Computed values

r2SCAN+D3(BJ)+SOC run on Y₅RhAu₄ (P4/mmm), (110) facet, 9.9 Å film (remark: doubtful) finished: density of states within about 0.2 eV of the Fermi level = 0.658 states/eV per atom
vdW-DF-C09 run on 2H-WS2 (P63/mmc), Ru substituting for W, 1 in 8 (remark: doubtful) finished: substitution energy = 3.0 eV
r2SCAN+rVV10 run on Pt₂S₂SeTe (P2/m), neutral Pt vacancy (next to 4 S and 2 Se), 24-atom cell finished: mean outward shift of the defect site's first shell of neighbours = 0.154 Å, largest shift of a host atom = 0.266 Å
N12 run on Hf2Zr2Al3 (Cmmm), neutral Al vacancy, 28-atom cell finished: density of states within about 0.4 eV of the Fermi level = 0.676 states/eV per atom
MACE-MPA-0 (machine-learned potential) run on GeCr₂VSe₆ (R3), neutral H in an interstitial position, 40-atom cell, from the pure elements finished: defect formation energy = 0.7 eV
WC run on LiMgCl2Br (P21/m), (010) surface, 9.4 Å film (remark: doubtful: it includes the strain energy of another functional's geometry) finished: surface energy = 0.3 J/m²
HSE06+D3 run on 16H polytype of CdI2 (P63mc), sheet, 1 layer finished: calculated smallest direct gap = 3.687 eV [measured: CdI2 (4-layer polytype, P-3m1): smallest direct gap = 3.6 eV (film, 150 nm, 295 K, optical absorption)]
GGA-PBEsol run on BaMg₂AgSi (I4mm), (100) facet, 6.8 Å film finished: work function = 3.5 eV